Compound  Space group  Case  Method  Remark  Result  expt.
Co3Fe3Mn2Hf4  P-1, #2  -  DFT-PBEsol  -  N(E) within ~0.4 eV of E_F 1.196 states/eV per atom; near-E_F spin polarization -4.82 %; max. atomic spin moment m_s 1.640 μ_B  -
SiGe5  P21/m  -  DFT-PBEsol  -  formation energy per atom 0.01 eV atom⁻¹  -
Ni2CoMgB  P4/mmm, #123  -  DFT (LDA)  doubtful: the average over energy may be far from the value at the Fermi level itself, and can even change the other way  N(E) within ~0.2 eV of E_F 0.361 states/eV per atom  -
GaFe2Ti  Fm-3m, #225  -  LDA (VWN)  -  Fermi velocity averaged over the Fermi surface 1.800 10⁵ m/s; near-E_F spin polarization -79.94 %; max. atomic spin moment m_s 0.609 μ_B  -
D019 SnTi3  P63/mmc, #194  +1.5% strain applied along the [0001] axis  PET-MAD-S 1.6 (machine-learned potential)  -  average volume per atom 18.1 Å^3/atom  -
CoMn3V2Si2  R3m, #160  -  DFT-r2SCAN  -  unit-cell edge length a 3.958 Å; c lattice constant 19.38 Å; ρ 7.232 g/cc; average nearest-neighbor distance 2.397 Å  -
kesterite CZTSe  I-4, #82  +2.25% (110) biaxial strain  SG4  -  E_strain 7.462 meV/atom; average of the two in-plane principal stresses (tension taken as positive) 2.402 GPa  -
CBrN  I4mm  -  PET-MAD-S 1.6+D3(BJ) (machine-learned potential)  -  average volume per atom 26.0 Å^3/atom  -
Ga3BPAs2Sb  P1, #1  -  DFT-HSE06  -  formation energy per atom -0.23 eV atom⁻¹  -
NiCr5  Cmmm, #65  -  DFT-PBEsol  doubtful  formation energy per atom 0.11 eV atom⁻¹  -
indium nitride  P42/mnm, #136  -1.5% (001) biaxial strain  DFT-HSE06  -  average volume per atom 15.9 Å^3/atom  unstrained InN (P63mc): volume = 15.39 Å³/atom (diffraction)
ZnSr2BaSb2O  I4mm, #107  -  SCAN  -  N(E) within ~0.2 eV of E_F 0.339 states/eV per atom  -